the TaRb3Se2Po2(110) surface (space group Fmm2, #42) (8.5 Å thick layer) was studied in DFT (PBEsol), where its γ_surf equals 0.16 J m⁻².

Within r2SCAN meta-GGA, a neutral vacant palladium site (VPd) in Fe-Pt-Pd compound FePt6Pd (space group P4/mmm, #123) (supercell of 32 atoms) is found to have a mean outward NN displacement Δr around the defect of -0.049 angstrom and a largest atomic shift in the host crystal of 0.057 angstrom.

the SnSi3CGe3(11-20) surface (space group R3m, #160) (7.6 Å thick layer) was studied in r2SCAN meta-GGA, where its γ_surf equals 1.28 J m⁻².

As measured, SnNb3 (Pm-3n) has a volume of 18.49 Å³/atom (diffraction). Within OFR2, cubic SnNb3 is found to have a mean atomic volume of 18.3 A^3/atom.

Substitutional chromium on the titanium site (CrTi) in A15 AuTi3 (1 in every 24 substituted) was studied in r2SCAN meta-GGA, where its lattice parameter a equals 5.083 angstrom, its ⟨dNN⟩ (dopant site, 14-fold coordination) equals 2.939 angstrom and its atomic volume change ΔΩ/Ω0 equals -0.067 %.

ordered CaPd2Sn0.5Si1.5 (space group P-4m2, #115) was studied in HSE06 hybrid DFT, where its electronic DOS in a window of about ±0.4 eV centered on the Fermi energy equals 0.375 states/eV per atom.

The (101) surface of FeRh4 (space group I4/mmm) (7.9 Å film) was studied in HSE06 hybrid DFT (remark: not the ground state), where its calculated bandgap equals 0.00 eV.

Within DFT (PBEsol), the Nb-Mn-Co-Ga compound NbMnCoGa (space group F-43m, #216) is found to have a mean atomic volume of 12.7 A^3/atom.

A (11-20) slab of magnesium scandium nitride MgSc2N (space group P6_3/mmc, #194) (4.8 Å thick layer) was studied in HSE06 hybrid DFT (remark: doubtful: it includes the strain energy of another functional's geometry), where its γ_surf equals 1.41 J m⁻².

A (10-11) slab of cobalt antimonide Co2Sb3 (space group R-3c, #167) (10.5 Å thick layer) was studied in v2-sregTM, where its electronic DOS in a window of about ±0.2 eV centered on the Fermi energy equals 0.852 states/eV per atom.

Within DFT (PBEsol), the zirconium carbide Zr3C (space group R-3m, #166) is found to have a compression modulus of 115 GPa.

A neutral N vacancy in K2TiWN4 (space group I-4) (40-atom cell) was studied in HSE06 hybrid DFT, where its calculated largest gap near EF equals 2.072 eV, its calculated E_LUMO − E_HOMO equals 0.466 eV, its net spin magnetization integrated over the cell equals 1 Bohr magnetons and its maximum atom-resolved spin moment equals 0.196 Bohr magnetons.

Within HISS+SOC, the (010) surface of Ag2HgGeS3Se (space group Cm) (11.9 Å film) is found to have a calculated minimum direct band gap of 2.250 eV.

ZrSnSe4 (space group Pmn21) was studied in rVV10, where its mean atomic volume equals 27.0 A^3/atom.

the Nb-V-Ru compound Nb4VRu (space group Cmmm, #65) was studied in DFT (PBEsol), where its calculated bandgap equals 0.00 eV.

A freestanding sheet of Pt4HfS4Se6 (space group Cm, #8) (2-layer slab) was studied in r2SCAN+D3(BJ) (remark: doubtful), where its E_vac − E_VBM equals 5.55 eV.

Within HSE06 hybrid DFT, the CaCsSbBr6(11-20) surface (space group P312, #149) (7.3 Å thick layer) is found to have an average nearest-neighbor distance ⟨dNN⟩ of 2.774 angstrom, a distance between the top and bottom atomic planes of the slab of 6.579 angstrom and a shortest interatomic distance d_min of 2.578 angstrom.

Within HSE12, substitutional indium on the molybdenum site (InMo) (site 4 of 4) in ordered MoS1.75Te0.25 (space group P3m1, #156) (1 in every 12 substituted) (remark: doubtful: the moment doesn't fit the electron count, so bands are partly filled on this k-mesh) is found to have a calculated E_LUMO − E_HOMO of 0.000 eV, a net spin magnetization integrated over the cell of 2 Bohr magnetons and a maximum atom-resolved spin moment of 0.422 Bohr magnetons.

Substitutional bismuth on the tungsten site (BiW) in tetragonal WBaO4 (1 in every 4 substituted) was studied in r2SCAN meta-GGA, where its net spin magnetization integrated over the cell equals 1 Bohr magnetons and its maximum atom-resolved spin moment equals 0.281 Bohr magnetons.

A neutral vacant silicon site (VSi) in ordered LaNiGe0.5Si0.5 (space group P-6m2, #187) (24-atom supercell, referenced to the pure elements) was studied in DFT (PBEsol), where its defect formation enthalpy ΔHf equals 2.62 eV.

Within DFT-LDA, substitutional bismuth on the tellurium site (BiTe) in TaK3SeTe3 (space group R3m, #160) (1 in every 12 substituted) (remark: doubtful: it includes the strain energy of another functional's geometry) is found to have a substitution energy E_sub of 2.34 eV.

Within TASK, a (110) slab of zirconium nitride Zr6N5 (space group C2/m, #12) (9.3 Å thick layer) is found to have a work function Φ of 2.76 eV.

the ruthenium gallium fluoride RuGaF6 (space group R-3, #148) was studied in r2SCAN meta-GGA, where its lattice parameter a equals 4.954 angstrom and its unit-cell edge length c equals 13.44 angstrom.

Within DFT (PBEsol), a neutral Ag vacancy in AgCu3 (space group P4/mmm) (32-atom cell, Cu-rich) is found to have a defect formation enthalpy ΔHf of 1.22 eV.